First-principles data

When orthorhombic W₄SiGe₇ in Imm2 is calculated with r2SCAN+SOC, the E_form is 0.10 eV atom⁻¹.

We ran LDA on orthorhombic Sn₃MgO₄ in Amm2 (remark: doubtful: it includes the strain energy of another functional's geometry) and found that its E_form is -1.79 eV atom⁻¹.

We ran HSE06 on gamma′-Pt₃Al (-2.25% uniaxial strain along [111]) and found that its calculated band gap is 0.00 eV.

When Mg3Cu2ZnSi2 in P3m1 is calculated with HISS+SOC, the DOS near E_F (about ±0.2 eV) is 0.247 states/eV per atom.

When monoclinic Lu₂In₂Se₅S in Cm is calculated with HSE06+D3(BJ), the E_form is -1.36 eV atom⁻¹.

We ran PBE0 on triclinic CaCl₄ in P-1 and found that its calculated band gap is 4.72 eV.

When cubic Nb₃W₅ in Im-3m (on the lattice of V3W5) is calculated with PET-OMat-S (machine-learned potential), the lowest Γ-point phonon frequency excluding acoustic modes (imaginary reported as negative) is 158.6 cm⁻¹.

We ran mBEEF on hexagonal VB₂ and found that its volume per atom is 7.7 Å3/atom. Experimentally, VB2 (P6/mmm) has a volume of 7.82 Å³/atom (diffraction).

When hexagonal SnSi₃ in P-6m2 is calculated with r2SCAN, the lowest Γ-point phonon frequency excluding acoustic modes (imaginary reported as negative) is 52.42 cm⁻¹ and the lattice thermal conductivity perpendicular to the c axis at 300 K is 57.57 W/mK.

We ran r2SCAN on orthorhombic TiCuB in Cmcm and found that its DOS near E_F (about ±0.2 eV) is 0.328 states/eV per atom.

When tetragonal MgHfBi in P4/nmm is calculated with LDA, the DOS near E_F (about ±0.2 eV) is 0.320 states/eV per atom.

We ran HSE06 on hexagonal YHfN in P-6m2 (remark: without LO-TO splitting) and found that its highest optical phonon frequency at Γ is 558 cm⁻¹.

When tetragonal CaCu₂Ag₂ in I4/mmm is calculated with WC, the DOS near E_F (about ±0.2 eV) is 0.384 states/eV per atom.

We ran DD-r2SCANH on thortveitite (Sc₂Si₂O₇) (+2.4% biaxial strain in the (001) plane, other dimensions held) and found that its calculated minimum direct energy gap is 8.022 eV.

We ran PBEsol on LiAlS2 in P63/mmc and found that its E_form is -1.09 eV atom⁻¹.

When tetragonal Pt₄Ag₃ in I4/mmm is calculated with HSE06, the calculated band gap is 0.00 eV.